crystal; space group; experimental value; method; net magnetic moment [μB per atom]
EuAl2Si2; No. 164; saturation moment per atom = 1.4 μB (single crystal, in a saturating field, 2 K, SQUID magnetisation); DFT-PBE; 1.37